Computed values

monoclinic Br6 K2 V1(110) (C2/m), 11.7 Å film | HISS | maximum local spin moment 1.083 μB
cubic Ir2 La1 (Fd-3m) | MACE-MPA-0 (machine-learned potential) | mean atomic volume 19.4 A^3/atom [observed: volume 18.92 Å³/atom (diffraction)]
Nb4 W3, (0001)-oriented film, about 13 Å thick ({111} on the underlying cubic axes), with V for the outermost W | r2SCAN meta-GGA | net magnetization 0.28 μB per atom
hexagonal Ge3 Y5 (P6_3/mcm), bismuth-on-yttrium substitution (BiY) (8-fold site), 1 in 20 | r2SCAN+D3(BJ) | ΔE_sub 1.92 eV
hexagonal Ag3 Ge1 Si2 Y3(10-10) (P-62m), 18.1 Å film | r2SCAN meta-GGA | near-Fermi-level density of states (DOS, window half-width ≈ 0.2 eV) 0.196 states/eV per atom
tetragonal Cl2 F1 Pb1 (I4/mmm) | GLLB-SC | CBM effective mass 0.33 mₑ
GdWO4Cl (C2/m) | r2SCAN meta-GGA | maximum local spin moment 6.754 μB
monoclinic B8 Fe5 W3 (C2) | MACE-MPA-0 (machine-learned potential) | heat of formation -0.29 eV atom⁻¹